Simulation summary

formula & space group & method & remark & energy of formation [eV/atom] & experimental value \\
\hline
La₆Cu₂SiGeSe₁₄ & P3, #143 & r2SCAN & - & -1.67 & - \\
CaAg2GeS4 & I222 & r2SCAN & - & -0.84 & - \\
FrRbKH₃ & C2/m, #12 & PBEsol & - & -0.16 & - \\
BaMg₃Te₄ & P4/mmm, #123 & MACE-MPA-0 (machine-learned potential) & - & -0.94 & - \\
ZrRh2Ga & I4/mmm & r2SCAN & - & -0.95 & - \\
Cs2SiAsP & Ima2 & HSE06 & - & -0.54 & - \\
Cd3Be2S4Te & R3m & TM & doubtful: it includes the strain energy of another functional's geometry & -0.58 & - \\
CuAgHgSnSe₄ & I4̄, #82 & PET-MAD-S 1.6 (machine-learned potential) & - & -0.31 & - \\
Zr₂Ga & P6₃/mmc, #194 & vdW-DF-C09 & - & -0.49 & Zr2Ga (I4/mcm): formation enthalpy -160 kJ/mol, or -0.553 eV per atom (give or take 0.022, by direct synthesis calorimetry) \\
Ti₃ZrC₂As₂ & P3m1, #156 & PBEsol & - & -0.98 & - \\
Ni2GaAl & P63/mmc & PET-OMat-S (machine-learned potential) & - & -0.46 & - \\
WMo2Cr & F-43m & LAK & - & 0.20 & - \\